Ag5Cu3HP4O16 (C2/c): calculated and measured properties

Volume. Calculations give 11.88 Å³/atom with DFT-r2SCAN and 11.88 Å³/atom with r2SCAN+U. Measurements give 11.91 Å³/atom (293 K, diffraction).